Crystal; Symmetry; System; Theory; Remark; Result; experiment
monoclinic GaInSe2; No. 8; atomically thin sheet, layer count 1; r2SCAN+rVV10; -; calculated E_gap 1.98 eV; -
WSSe; R3m; sheet, 3 layers; vdW-DF-cx; doubtful; E_vac − E_CBM 3.44 eV; -
cadmium thiogallate (CdGa2S4); -; neutral Va_Cd defect, pure-element reservoirs, 35-atom supercell; PET-OMat-S (machine-learned potential); -; E_f 3.72 eV; -
2H-CSi; No. 186; -; r²SCAN; -; calculated E_gap 2.67 eV; band gap = 3.2 eV (2H)
trigonal MgTe2Zn; No. 156; -; r²SCAN; -; calculated E_gap 1.83 eV; -
rhombohedral CuZn; No. 166; -; GGA-PBE; -; "average DOS within approximately ±0.2 eV of the Fermi level 0.269 states/eV per atom; average Fermi velocity 11.49 10⁵ m/s"; -
trigonal SeTeZn2; No. 156; -; HSE06; -; calculated E_gap 1.51 eV; ZnSe0.5Te0.5 (alloy, F-43m): band gap = 2.3 eV
Li9Al4; P-1; Si substituting for Al (site 2 of 2), 1 in 8; GGA-PBE; -; ΔE_sub -0.29 eV; -
Ca4Se3O; Pm-3m; -; GGA-PBEsol; -; "hole conductivity effective mass (directional harmonic mean) 0.561 m₀; shear modulus (VRH average) 39.05 GPa; VRH-averaged elastic modulus E 95.53 GPa; Γ-point frequency of the computational cell's topmost phonon branch 256.0 cm-1; Voigt-Reuss-Hill Poisson ratio ν_VRH 0.223; polycrystalline longitudinal sound velocity 5.416 km/s"; -
orthorhombic La4N2S3; No. 58; (100) surface, 10.2 Å slab; r2SCAN+D3(BJ); -; ionization potential 4.45 eV; -
monoclinic MgO3Si; No. 12; Ag_Mg defect, substitution level 1/6; r²SCAN; -; "total magnetic moment per cell 1 Bohr magnetons; highest spin moment of any atom 0.390 Bohr magnetons"; -
monoclinic IrMoO8Ru2; No. 6; -; r²SCAN; doubtful: two programs disagree under PBEsol; mixing energy relative to Ru3IrO8 and Mo3IrO8 in the P2/m structure -9.558 meV atom⁻¹; -
monoclinic Al2AsN; No. 8; (010) surface, 8.9 Å slab; r²SCAN; -; "mean nearest-neighbour (NN) spacing 1.999 angstrom; z_max − z_min of the slab's atomic positions 8.232 angstrom; closest atom–atom distance 1.799 angstrom"; -
TiNbInC; P-6m2; (11-20) surface, 6.3 Å film; GGA-PBE; -; E_vac − E_F 3.61 eV; -
monoclinic NbO8Sc2Ta; No. 3; -; GGA-PBE; -; average electron effective mass 1.96 m₀; -
orthorhombic NiPtSi2; No. 26; (010) surface, 11.6 Å slab; GGA-PBEsol; -; "mean nearest-neighbour (NN) spacing 2.313 angstrom; z_max − z_min of the slab's atomic positions 10.25 angstrom; closest atom–atom distance 2.262 angstrom"; -
monoclinic O6ThTi2; No. 15; neutral Th_Ti defect, 36-atom host supercell; r²SCAN; -; "calculated largest gap near E_F 3.331 eV; calculated HOMO-LUMO gap 3.331 eV"; -
trigonal MgO4Zn3; No. 156; (11-20) surface, 8.0 Å slab; LDA; -; E_vac − E_CBM 4.39 eV; -
CsCdBr3; P63/mmc; (10-10) surface, 19.8 Å film; GGA-PBEsol; -; calculated E_gap 2.94 eV; bulk CsCdBr3 (P63/mmc): optical gap = 4.1 eV (experimental value quoted from earlier work)
orthorhombic GeNi4Si; No. 31; (100) surface, 5.6 Å slab; LDA; -; average DOS within approximately ±0.2 eV of the Fermi level 0.668 states/eV per atom; -
L10 FePd; -; (110) surface, 7.6 Å slab; BLYP; -; magnetic moment 1.65 Bohr magnetons per atom; -
alpha-MoB2; P6/mmm; (11-20) surface, 13.6 Å film; r2SCAN+rVV10; doubtful: it includes the strain energy of another functional's geometry; surface energy 2.54 J m-2; -
orthorhombic AlBN2; No. 31; (010) surface, 15.1 Å slab; RPBE; doubtful: it includes the strain energy of another functional's geometry; surface energy 5.06 J m-2; -
monoclinic MoSe6Te2W3; No. 6; -; PBE+D3(BJ); -; "crystal density 8.802 g cm⁻³; mean nearest-neighbour (NN) spacing 2.575 angstrom; lattice constant a 6.066 angstrom; cell parameter along the b axis 3.312 angstrom; unit-cell parameter c 13.06 angstrom; conventional unit cell angle β 98.18 degrees"; -